Fe2MnSi (Fm-3m): calculated and measured properties

Lattice constant a: expt.: 5.67 Å (polycrystal, 295 K, X-ray diffraction) | calculated: AM05 5.515 Å; HSE06+D3 5.806 Å; vdW-DF2 5.696 Å; vdW-DF3-opt2 5.553 Å; PBE+D3 5.54 Å; r²SCAN 5.551 Å; revTPSS 5.527 Å; BLYP 5.667 Å; rVV10 5.609 Å; rev-vdW-DF2 5.561 Å; GGA-PBE 5.589 Å; optB86b-vdW 5.557 Å; GGA-PBEsol 5.521 Å; DFT-LDA 5.469 Å
Net moment: expt.: 0.525 μB (saturation moment per atom, magnetization); 0.4625 μB (saturation moment per atom, 2 K, spontaneous magnetization) | calculated: HSE 2.224 μB/atom; DFT-LDA 0.748 μB/atom; AM05 0.749 μB/atom; r²SCAN 0 μB/atom; B3LYP 0.07 μB/atom; PBE0 0.085 μB/atom; GGA-PBE 0.75 μB/atom; optB86b-vdW 0.75 μB/atom; SCAN 0.75 μB/atom; GGA-PBEsol 0.75 μB/atom; v2-sregTM 0.75 μB/atom; MS-B86bl 0.75 μB/atom; optPBE-vdW 0.75 μB/atom; PBEsol+SOC 0.75 μB/atom
Volume: expt.: 10.92 Å³/atom (diffraction) | calculated: SCAN 10.53 Å³/atom; HSE 12.98 Å³/atom; r²SCAN 10.8 Å³/atom; OFR2 10.61 Å³/atom; BEEF-vdW 10.92 Å³/atom; rev-vdW-DF2 10.75 Å³/atom; r²SCANh 11.91 Å³/atom; revPBE 11.1 Å³/atom; revTPSS 10.55 Å³/atom; GGA-PBE 10.92 Å³/atom; PBE0 12.86 Å³/atom; vdW-DF2 11.55 Å³/atom; GGA-PBEsol 10.52 Å³/atom; revPBE+D3 10.52 Å³/atom